At the G0W0 from r2SCAN level, orthorhombic lithium indium sulfide (on the r2SCAN structure) shows a calculated E_g of 3.94 eV. In experiments on it, the band gap is 3.6 eV. At the r2SCANh level, Ba2CuTeO6 (C2/m) shows a calculated E_g of 2.64 eV. According to LC-ωPBE, zinc-blende cuprous chloride (on the r2SCAN structure) has a calculated E_g of 7.57 eV. When it is measured, the band gap is 3.4 eV. At the PBE0 level, zinc-blende GaAs (F-43m) (on the r2SCAN structure) shows a calculated E_g of 1.93 eV. As measured, it has a band gap of 1.43 eV (zincblende). At the r2SCANh level, KGaSnSe4 (I222) (on the r2SCAN+rVV10 structure) shows a calculated E_g of 2.61 eV. Measurements on KGaSnSe4 (γ, cubic, Pa-3) find a band gap of 2.1 eV. According to HSE06+D3, La2MgTiO6 (P21/c) has a calculated E_g of 5.05 eV. According to rVV10, CsSbS2 (P2_1/c) has a calculated E_g of 1.70 eV. According to HSE06+D3, antifluorite disodium oxide has a calculated E_g of 3.82 eV.